Simulation summary

We ran PBEsol on a neutral Cl vacancy in RbMnCl3 (space group Pm-3m) (40-atom cell) (remark: doubtful) and found that its maximum local spin moment is 4.229 Bohr magnetons.

When the CoAuK2O4(010) surface (space group Amm2, orthorhombic) (film thickness 8.8 Å) is calculated with r2SCAN+rVV10, the maximum local spin moment is 1.621 Bohr magnetons.

We ran r2SCAN on the (100) surface of Zn2Cr3O8 (space group C2/m) (9.5 Å film) and found that its maximum local spin moment is 1.839 Bohr magnetons.

When SrYCr2O8 (space group I-4m2) is calculated with HSE06, the maximum local spin moment is 0.800 Bohr magnetons.

We ran PBEsol on a neutral Cu antisite on the In site in InCu2ScO4 (space group R-3m, rhombohedral) (32-atom host supercell) and found that its maximum local spin moment is 0.730 Bohr magnetons.

When GaNi2AgF8 (space group Cmmm, orthorhombic) is calculated with Hartree-Fock, the maximum local spin moment is 1.919 Bohr magnetons.

When a sheet of MnTa2F12 (space group P-1) (2 layers) is calculated with HSE06, the maximum local spin moment is 4.457 Bohr magnetons.

When the TbH2O2Cl(010) surface (space group P21/m, monoclinic) (film thickness 3.6 Å) is calculated with HSE03 (remark: not the ground state), the maximum local spin moment is 5.885 Bohr magnetons.

We ran TASK on Mn at the Ti position in SnTiK2O6 (space group P4mm, tetragonal) (on 1 of 4 sublattice sites) and found that its maximum local spin moment is 1.283 Bohr magnetons.

When Mo at the Al position in alumina (space group Pbcn, orthorhombic) (12.5% Mo substitution) is calculated with SCAN (remark: doubtful: differences from other cells or methods may come from unequal k-meshes, smearings or other settings), the maximum local spin moment is 2.480 Bohr magnetons.

When the Mn2CrSrF8(010) surface (space group Cmmm, orthorhombic) (film thickness 11.1 Å) is calculated with HISS (remark: not the ground state), the maximum local spin moment is 4.484 Bohr magnetons.

We ran PBEsol on Pd at the Cu position in copper metasilicate (space group Pmma, orthorhombic) (on 1 of 6 sublattice sites) (remark: not the ground state; doubtful) and found that its maximum local spin moment is 0.705 Bohr magnetons.

We ran MGGAC on Zr at the Bi position (site 2 of 2) in Bi2SrO4 (space group C2/m, monoclinic) (on 1 of 8 sublattice sites) (remark: doubtful: differences from other cells or methods may come from unequal k-meshes, smearings or other settings) and found that its maximum local spin moment is 0.371 Bohr magnetons.

We ran r2SCAN on NiLiF3 (space group R-3, rhombohedral) and found that its maximum local spin moment is 1.737 Bohr magnetons.

When Sr2CoTeO6 (space group P21/c) is calculated with r2SCAN, the maximum local spin moment is 2.634 Bohr magnetons. Experimentally, Sr2CoTeO6 (P21/c) has an ordered moment of 2.15 μB (for Co, at 2.9 K, by neutron diffraction, on a powder).

When a sheet of CrTe2I (space group C2/m, monoclinic) (2 layers thick) is calculated with HSE06+D3(BJ), the maximum local spin moment is 3.432 Bohr magnetons.

We ran PBEsol on W3Ti2C2N3 (space group P3m1, trigonal) (remark: doubtful) and found that its maximum local spin moment is 0.114 Bohr magnetons.

When MnLiCs2O4 (space group Cmc21, orthorhombic) is calculated with r2SCAN, the maximum local spin moment is 1.548 Bohr magnetons.

We ran r2SCAN on the (001) surface of FeGeO3 clinopyroxene (space group C2/c) (10.0 Å film) and found that its maximum local spin moment is 3.541 Bohr magnetons.

When Cr2Ag2SiS6 (space group C2/m, monoclinic) is calculated with WC (remark: not the ground state), the maximum local spin moment is 2.826 Bohr magnetons.

When RhRb4O4 (space group C2/m, monoclinic) is calculated with vdW-DF-cx, the maximum local spin moment is 1.500 Bohr magnetons.

When the (110) surface of IrCo2Al (space group P4/mmm) (5.5 Å film) is calculated with PBEsol, the maximum local spin moment is 0.626 Bohr magnetons.

We ran MS1 on IrFr4O4 (space group C2/m, monoclinic) (remark: not the ground state) and found that its maximum local spin moment is 1.602 Bohr magnetons.

When a neutral Ca vacancy (site 2 of 2) in AgRuCa2O6 (space group R3, rhombohedral) (40-atom host supercell) is calculated with r2SCAN (remark: doubtful: the run may have ended in a false, metastable or unconverged electronic or spin state), the maximum local spin moment is 0.745 Bohr magnetons.

We ran vdW-DF2 on IrCs2F2Br4 (space group C2/m, monoclinic) and found that its maximum local spin moment is 0.654 Bohr magnetons.

We ran r2SCAN+rVV10 on VHfO4 (space group C2/m, monoclinic) and found that its maximum local spin moment is 0.785 Bohr magnetons.

When V3Ti3C5N (space group P4/mmm, tetragonal) is calculated with HSE06, the maximum local spin moment is 1.238 Bohr magnetons.

We ran PBEsol on nickel metavanadate (space group C2/c, monoclinic) and found that its maximum local spin moment is 1.487 Bohr magnetons.

We ran r2SCAN on Hf substituting for V (site 3 of 3) in Ba2V3O9 (space group P21) (1 in 6) (remark: doubtful: differences from other cells or methods may come from unequal k-meshes, smearings or other settings) and found that its maximum local spin moment is 0.832 Bohr magnetons.

When Co2Ge3O8 (space group C2/m) is calculated with r2SCAN+rVV10, the maximum local spin moment is 2.599 Bohr magnetons.

When the NiSn2F6(10-10) surface (space group P-3, trigonal) (film thickness 10.1 Å) is calculated with HSE03, the maximum local spin moment is 1.777 Bohr magnetons.

We ran HSE06 on the PtMnBaO6(11-20) surface (space group P312, trigonal) (film thickness 5.1 Å) (remark: doubtful: the cells may be in different spin or electronic states, so their differences needn't come from the stated change) and found that its maximum local spin moment is 1.782 Bohr magnetons.